[hybrid DFT (HSE06)] orthorhombic F5GeO2P in I212121: calculated Eg = 6.82 eV
[DFT-PBE] hexagonal KSbZn in P63/mmc: calculated Eg = 0.42 eV
[hybrid DFT (HSE06)] tetragonal Cl5H4K in I41/a: calculated Eg = 7.04 eV
[hybrid DFT (HSE06)] orthorhombic MnRb2Se2 in Ibam: calculated Eg = 2.99 eV
[r2SCANh] tetragonal AgGeInS4 in I-4: calculated Eg = 2.58 eV
[hybrid DFT (HSE06)] tetragonal AuC2Cs in P4/mmm: calculated Eg = 2.88 eV
[DFT-PBE] orthorhombic RhSm in Pnma (remark: 4f levels left out): calculated Eg = 0.00 eV
[r2SCAN+rVV10] Ir2Se2BrCl in P2/m: calculated Eg = 1.31 eV
[DFT (r2SCAN)] hexagonal GeMnPd2 in P63/mmc: calculated Eg = 0.00 eV
[hybrid DFT (HSE06)] tetragonal Ba2O2Pt in I4/m: calculated Eg = 0.59 eV
[r2SCAN+U] monoclinic ClFeHO in Cc: calculated Eg = 3.00 eV
[DFT (r2SCAN)] LiSi2BO6 in C2: calculated Eg = 6.63 eV
[r2SCANh] hexagonal S7SnSr3Te in P63: calculated Eg = 3.49 eV
[DFT (r2SCAN)] monoclinic Al3CrO12V2 in C2/m: calculated Eg = 0.66 eV
[DD-r2SCANH with spin-orbit coupling] monoclinic Rb2O (rubidium oxide) in P21/c: calculated Eg = 3.81 eV
[r2SCAN+D4] TaTeSe in P-3m1: calculated Eg = 0.00 eV
[DFT (r2SCAN)] RbSn in P42/nnm: calculated Eg = 0.64 eV
[hybrid DFT (HSE06)] Na5B3O6(C2O4) in P-1: calculated Eg = 5.49 eV
[hybrid DFT (HSE06)] rhombohedral FeLiSe2 in R3m: calculated Eg = 1.53 eV
[DFT (r2SCAN)] orthorhombic HfO4Sr2 in Cmce: calculated Eg = 4.44 eV
[r2SCAN+rVV10] Be2As2O7 in P-31m: calculated Eg = 2.42 eV
[DFT-PBE] tetragonal V3O7 (trivanadium heptoxide) in I-4: calculated Eg = 0.06 eV
[DFT-PBE] CH2O2 in Pna21: calculated Eg = 4.89 eV
[hybrid DFT (HSE06)] A-type thulium oxide (remark: 4f levels left out): calculated Eg = 6.08 eV [measured: Tm2O3 (Ia-3): band gap 5.4 eV]
[hybrid DFT (HSE06)] Tl3VO4 in P213: calculated Eg = 3.58 eV
[r2SCAN0] CrVO4-type gallium phosphate: calculated Eg = 6.80 eV [measured: GaPO4 (P3121): band gap 7.1 eV]
[GW (G0W0 from r2SCAN)] Tl2AuTaSe4 in C2, start: r²SCAN: calculated Eg = 1.85 eV
[hybrid DFT (HSE06)] rhombohedral AgFPbSe in R-3m: calculated Eg = 1.77 eV
[hybrid DFT (HSE06)] Bi2SeS2 in R3m: calculated Eg = 1.02 eV
[hybrid DFT (HSE06)] rhombohedral As2BaMg4Si in R-3m: calculated Eg = 0.97 eV
[DFT-PBE] FeTaO4 in P2/c: calculated Eg = 1.20 eV
[hybrid DFT (HSE06)] HgCdAsI in P2/m: calculated Eg = 1.89 eV